First-principles data

| formula | symmetry | system | method | remark | result | observed |
|---|---|---|---|---|---|---|
| L12 LaPd₃ | - | - | SCAN | - | formation energy per atom -0.83 eV/atom | - |
| wurtzite AlAs | P63mc | - | GW (G0W0@LDA) | - | calculated electronic band gap 2.19 eV | AlAs (phase not stated): band gap = 2.24 eV (4 K) |
| α-germanium monosulfide | - | (100) biaxial strain, ε = +2% | PBE0 | - | calculated direct band gap 2.914 eV | unstrained GeS (Pnma): smallest direct gap = 1.7 eV (single crystal, 20 K, photoreflectance) |
| PtAu | R-3m | - | DFT-LDA | - | density of states within about 0.2 eV of the Fermi energy 0.579 states/eV per atom; mean magnitude of the group velocity on the Fermi surface 6.514 10⁵ m/s | - |
| cubic zirconia | - | under an applied pressure of 3 GPa | GW (G0W0@PBE) | - | calculated electronic band gap 4.70 eV | ZrO2 (cubic fluorite, Fm-3m) at ambient pressure: band gap = 5.8 eV (indirect) |
| Pb2RuTaO6 | P4/mmm | - | GGA-PBEsol | - | density of states within about 0.2 eV of the Fermi energy 0.312 states/eV per atom; spin polarization P close to the Fermi level -37.39 %; largest atomic spin magnetic moment 0.702 μ_B | - |
| TaCo | P-6m2 | - | rSCAN | - | magnetization M 0.64 Bohr magnetons per atom | - |
| ordered GeS₀.₅Se₀.₅ | - | sheet, in-plane strain: +1%, biaxial | WC | - | calculated direct band gap 1.136 eV | - |
| NaGdSSe | R3m | (0001) biaxial strain, ε = +3% | GGA-PBEsol | - | lattice constant a 4.176 angstrom; unit cell dimension c 19.69 angstrom; ρ 4.880 g/cm^3; average nearest-neighbour interatomic distance 2.863 angstrom; d_min(Na–first shell) 2.993 angstrom; longest Na–X distance (X = first-shell neighbor) 3.009 angstrom | - |
| HfZrW2P4 | Pmm2 | -2.25% biaxial strain in the (010) plane | GGA-PBE | doubtful | density of states within about 0.2 eV of the Fermi energy 0.130 states/eV per atom | - |
| MnPtPdNi | Pmmm | under +3.6% shear between [001] and [100] | GGA-PBEsol | - | density of states within about 0.2 eV of the Fermi energy 0.959 states/eV per atom; mean magnitude of the group velocity on the Fermi surface 3.146 10⁵ m/s; spin polarization P close to the Fermi level 7.92 %; largest atomic spin magnetic moment 3.489 μ_B; strain energy per atom 6.467 meV/atom; shear stress τ 4.343 GPa | - |
| Zr3Si3N8 | Pm | - | GGA-PBE | - | electron effective mass m* 0.94 mₑ | - |
| beta-LiAl | Fd-3m | - | GGA-PBEsol | - | minimum optical phonon frequency ω_min at the Γ point (imaginary modes negative) 273.2 cm⁻¹ | - |
| GaInAl₂N₄ | P4/mmm | under an applied pressure of 4 GPa | revPBE | - | electron effective mass m* 0.28 mₑ | - |
| ScGe2SbTe5 | P3m1 | - | rVV10 | - | minimum optical phonon frequency ω_min at the Γ point (imaginary modes negative) 11.09 cm⁻¹ | - |
| Zn₂Sn₂GeO₈ | C2/m | - | GGA-PBEsol | - | cell volume per atom 12.5 Å³ per atom | - |